Computed values

In experiments on GeSb2Te4 (stable, layered, R-3m), the density is 6.467 g/cm³ (calculated from lattice parameters). PBEsol gives GeSb2Te4 (I-4m2) a calculated density of 6.393 g/cm3, a mean nearest-neighbor separation of 2.966 Å, an a-axis lattice constant of 6.014 Å, a lattice parameter c of 11.87 Å and a mean distance d_avg of the 6 nearest atoms from the Ge site of 2.975 Å.
HSEsol predicts that a sheet of KBiCl4 has an E_vac − E_CBM of 4.55 eV.
PBEsol+D3 gives PbFCl-type BaFCl a directional harmonic mean hole mass ⟨1/mh*⟩⁻¹ of 1.415 m₀.
r2SCAN predicts that ordered Hf0.75Zr0.25N (Imm2) (uniaxial strain ∥ [010]: -2%) has a near-Fermi-level density of states (DOS, window half-width ≈ 0.2 eV) of 0.212 states/eV per atom, a strain energy of 8.227 meV atom⁻¹ and a uniaxial tensile stress (negative in compression) of -11.28 GPa.
PBE gives CoPdGe (P3m1) a c-axis Drude plasma frequency of 4.173 eV, a ρ × λ (directional average) of 10.64 10⁻¹⁶ Ω m², a resistivity–mean free path product in the basal plane of 9.328 10⁻¹⁶ Ω m² and a product of resistivity and electron mean free path along the c direction of 14.83 10⁻¹⁶ Ω m².
PBEsol gives Ti2WAl5 (Pmm2) ((001) plane strained biaxially by -1%) an a-axis lattice constant of 3.795 Å, a b-axis length of 4.009 Å, a lattice parameter c of 8.008 Å, a calculated density of 5.649 g/cm3, a mean nearest-neighbor separation of 2.699 Å and a minimum first-shell coordination distance d_min of Al of 2.665 Å.
PBE gives ordered CGe0.5Si0.5 (C2/m) a ΔHf of 0.67 eV/atom.
PBEsol gives C15 NbCr2 (Fd-3m) a theoretical electronic band gap of 0.00 eV.
PBEsol gives SnSSe (Cc) (uniaxial strain ∥ [010]: +0.8%) a strain energy of 0.011 meV atom⁻¹ and a uniaxial tensile stress (negative in compression) of 0.053 GPa.
r2SCAN gives a sheet of MoSe2 (-2% biaxial strain in its plane) a mean nearest-neighbor separation of 2.519 Å, a distance between the outermost atomic planes of 3.356 Å, a minimum first-shell coordination distance d_min of Se of 2.519 Å and a first-shell Se bond distance (max.) of 2.519 Å.
LDA gives GeSi2 (C2/m) (uniaxial strain ∥ [100]: +3%) a theoretical smallest direct gap of 0.241 eV.
B3LYP gives BaSrO2 (R-3m) (P2/m order) a theoretical electronic band gap of 4.28 eV.
SCAN predicts that TlGaOSe (Pmm2) (remark: doubtful: it includes the strain energy of another functional's geometry) has a ΔHf of -0.92 eV/atom.
SevenNet-0 (machine-learned potential) predicts that KSrTiBiO6 (F-43m) has an atomic volume of 13.7 Å³ per atom.
Experimentally, unstrained ThGa2 (P6/mmm) has a volume of 22.17 Å³/atom (diffraction). LDA gives ThGa2 (P6/mmm) ((0001) plane strained biaxially by +0.75%) an atomic volume of 21.3 Å³ per atom.
PBEsol predicts that a sheet of SnZnTe2 has a wavenumber of the lowest-lying optical phonon at the Brillouin zone centre (negative if imaginary) of 25.57 cm-1.
In experiments on Fe3Sn (P63/mmc), the volume is 13.98 Å³/atom (diffraction). LDA gives Fe3Sn (Fm-3m) an atomic volume of 12.4 Å³ per atom.
Experiment gives ZnSe (P63mc) a melting point of 1793 K (handbook value). r2SCAN gives wurtzite ZnSe (P63mc) a m.p. of 1615 K.
MACE-MPA-0 (machine-learned potential) predicts that GeSnO3 (Pm-3m) has an atomic volume of 13.2 Å³ per atom.
PBEsol predicts that SbGa2AlN4 (P-42m) has a calculated density of 5.594 g/cm3, a mean nearest-neighbor separation of 1.978 Å, an a-axis lattice constant of 4.690 Å, a lattice parameter c of 4.644 Å and a mean distance d_avg of the 4 nearest atoms from the Sb site of 2.210 Å.
PET-OMAD-S (machine-learned potential) gives LiCuIn2S4 (I-4) an atomic volume of 21.5 Å³ per atom.
PBE gives NbTe4 (P4/mcc) a bulk modulus K of 33 GPa.
PBE gives TiMo2 (Fmmm) (uniaxial strain ∥ [010]: +2%) a near-Fermi-level density of states (DOS, window half-width ≈ 0.2 eV) of 1.069 states/eV per atom, a ⟨vF⟩ of 4.462 10⁵ m/s, a strain energy of 3.830 meV atom⁻¹ and a uniaxial tensile stress (negative in compression) of 4.189 GPa.
PBE predicts that pyrochlore AgTaO3 has a ΔHf of -1.95 eV/atom.